r2SCAN+rVV10 gives the MgCdSi2P4 (010) surface [#7] a surface energy σ of 0.87 J/m². DFT (r2SCAN) gives the (01-12) surface of LuCuO2 [R-3m] an ionization potential of 4.71 eV. hybrid DFT (HSE06) predicts that double perovskite Ca2MgTeO6 has a calculated Eg (direct) of 5.45 eV, a ρ_calc of 4.67 g/cc and a decomposition energy ΔEd (compound minus competing phases) of -6 meV per atom. DFT (PBEsol) predicts that LaGa5Pb [#129] has a shear modulus G of 22 GPa and a tensile modulus of 57 GPa. DFT (r2SCAN) gives NiPd3Cu2In2 [#69] a volume of 14.7 Å³ per atom. DFT (r2SCAN) predicts that CoFe23SbS47 [Pm] has a magnetic moment per atom of 0.00 Bohr magnetons per atom. DFT (r2SCAN) gives Mo5Sb2P4 [P-6m2] a ρ_calc of 7.20 g/cc, a decomposition energy ΔEd (compound minus competing phases) of 51 meV per atom, a cohesive energy of 4.72 eV per atom and a density of states at the Fermi energy of 0.53 per eV per atom. DFT (r2SCAN) predicts that a Cu interstitial defect in Na2ZnTiS4 [#82] (remark: may include the filling of a band) has a Cu–host binding energy for a single guest atom of -0.83 eV. In experiments on MgO (Fm-3m), the mean surface energy is 1 J/m² (298 K, in vacuum). DFT (r2SCAN) gives the MgO (10-10) surface [#194] a surface energy σ of 1.64 J/m². DFT (r2SCAN) predicts that ScCo2As [#225] has a volume of 13.1 Å³ per atom. DFT (r2SCAN) predicts that NaCl-type ScAs has a magnetic moment per atom of 0.00 Bohr magnetons per atom. As measured, HfGe2 (Cmcm) has a volume of 18.03 Å³/atom (diffraction). DFT (r2SCAN) gives ZrSi2-type HfGe2 a volume of 17.8 Å³ per atom.